Computed values

rocksalt CaS by vdW-DF-cx → mean atomic volume 22.7 Å3/atom [experimental value: volume = 23.03 Å³/atom (diffraction)]